Calculated properties

- GeSi6 (R3m), +1% biaxial strain in the (0001) plane: LDA electron effective mass m* 0.27 m₀
- In$_{2}$PAs (P$\bar{4}$m2): PET-MAD-S 1.6 (machine-learned potential) Hill-averaged shear modulus G$_{H}$ 26.89 GPa, polycrystalline Young's modulus (Hill) 70.22 GPa, second-order elastic constant C$_{11}$ 102.6 GPa, second-order elastic constant C$_{12}$ 29.03 GPa, second-order elastic constant C$_{13}$ 48.88 GPa, second-order elastic constant C$_{33}$ 82.39 GPa
- HfNi6Al (P4/mmm): MACE-MPA-0 (machine-learned potential) formation energy per atom -0.49 eV/atom
- Cd$_{2}$SeTe (P3m1): PBEsol V/N 31.2 Å³ per atom
- BiSbSe$_{3}$, atomically thin sheet, biaxially strained in plane by -1%: HSE06 (remark: doubtful: the step to a band edge, which was taken from another method's bands, may not hold here) valence band maximum below the vacuum level 5.77 eV
- PdTe2 (P-3m1), -3% biaxial strain in the (0001) plane: PBEsol electronic DOS in a window of about ±0.2 eV centered on the Fermi energy 0.491 states/eV per atom, strain energy 16.75 meV atom⁻¹, average in-plane normal stress (+ tensile, − compressive) -3.777 GPa
- TlGaSSe (P-6m2): LDA (remark: without LO-TO splitting) ω$_{max}$(Γ) 317 1/cm
- MnPS$_{3}$, atomically thin sheet: HSEsol magnetic moment per atom 0.20 μB per atom
- Al$_{3}$Nb$_{3}$As$_{8}$ (P$\bar{6}$): PBEsol formation energy per atom 0.04 eV/atom
- SiGe (P63/mmc): RPBE V/N 19.2 Å³ per atom
- Cs$_{4}$CdPb$_{3}$Br$_{12}$ (Im$\bar{3}$m): r2SCAN V/N 39.8 Å³ per atom
- SnPbGe$_{2}$ (P$\bar{4}$m2), +0.75% strain applied along the [100] axis: PBE+D3(BJ) calculated bandgap energy 0.00 eV
- Ga2AlAs3 (P3m1), -2.4% biaxial strain in the (10-10) plane: LDA min. optical phonon freq. at Γ (imag. as negative) 51.55 1/cm
- IrCu (R$\bar{3}$m), relaxed from C2/m: RPBE formation energy per atom 0.10 eV/atom
- 1T-HfSe$_{2}$, under biaxial strain of -1% in the (0001) plane: PBE+D3(BJ) V/N 23.8 Å³ per atom
- WSSe (P$\bar{6}$m2): rev-vdW-DF2 V/N 19.5 Å³ per atom
- SiGe$_{15}$ (P3m1), under biaxial strain of +1% in the (0001) plane: PBEsol average in-plane normal stress (+ tensile, − compressive) 1.497 GPa
- SrCaTa2O6 (P4/mmm): PBEsol electronic DOS in a window of about ±0.2 eV centered on the Fermi energy 0.245 states/eV per atom
- Zr$_{5}$Al$_{2}$C$_{3}$ (R$\bar{3}$m): PET-OMat-S (machine-learned potential) second-order elastic constant C$_{44}$ 86.95 GPa, Poisson's ratio (Hill) 0.212, v$_{L}$ (polycrystal) 6.803 km s⁻¹, shear sound speed (polycrystalline) 4.112 km s⁻¹, Θ$_{D}$ (elastic) 530.9 K
- NbMo2CrN4 (P-3m1): LAK V/N 10.1 Å³ per atom
- rocksalt ScN: PBEsol D$_{calc}$ 4.397 g/cm3, mean nearest-neighbour distance 2.233 Å, unit-cell parameter a 4.466 Å, ⟨d$_{NN}$⟩ (Sc site, 6-fold coordination) 2.233 Å; vs measured: density 4.21 g/cm³ (B1), a = 4.44 Å (diffraction)
- MnSe (P6$_{3}$/mmc), under biaxial strain of +1% in the (10$\bar{1}$0) plane: rSCAN largest atomic spin magnetic moment 4.101 μB
- YScGaN3 (P3m1): WC calculated E$_{g}$ (direct) 1.731 eV
- Cd6SeSTe4 (P3), uniaxial [1-100] strain of +2.4%, laterally clamped: PBE0@PBE calculated E$_{g}$ (direct) 1.734 eV
- CO2 (P6222): revPBE calculated bandgap energy 6.29 eV
- TaNb$_{2}$P$_{3}$ (P2/m): r2SCAN+rVV10 (remark: doubtful: it includes the strain energy of another functional's geometry) formation energy per atom -0.66 eV/atom
- TiPt$_{2}$S$_{2}$Se$_{4}$, atomically thin sheet, uniaxially strained by +1% along a shortest lattice vector: SCAN hole effective mass m$_{h}$* harmonically averaged over directions 0.380 m₀
- 14H-SiC, under biaxial strain of +1.6% in the (0001) plane: PBEsol unit-cell parameter a 3.134 Å, c lattice constant 35.19 Å, D$_{calc}$ 3.115 g/cm3, mean nearest-neighbour distance 1.896 Å, minimum first-shell distance around Si 1.894 Å, maximum first-shell Si–neighbour separation r$_{max}$ 1.913 Å; vs measured: unstrained SiC (P3m1): a = 3.08, c = 35.277 Å (diffraction); unstrained SiC (phase not stated): density 3.17 g/cm³ (298 K, synthetic)
- rutile MgF$_{2}$, external pressure of 2.5 GPa: HSE06@PBE calculated bandgap energy 9.60 eV; vs measured: MgF2 (P42/mnm) at ambient pressure: band gap 12.4 eV (reflectance)
- W$_{2}$Se$_{3}$Te (P3m1), under biaxial strain of +1% in the (0001) plane: rev-vdW-DF2 unit-cell parameter a 3.392 Å, c lattice constant 13.29 Å, D$_{calc}$ 9.182 g/cm3, mean nearest-neighbour distance 2.588 Å, minimum first-shell distance around Te 2.723 Å, maximum first-shell Te–neighbour separation r$_{max}$ 2.723 Å
- TaNiAl$_{2}$ (I4/mmm): SCAN calculated bandgap energy 0.00 eV
- Fe$_{4}$Co$_{3}$ (R3), external pressure of 5 GPa: PBE calculated bandgap energy 0.00 eV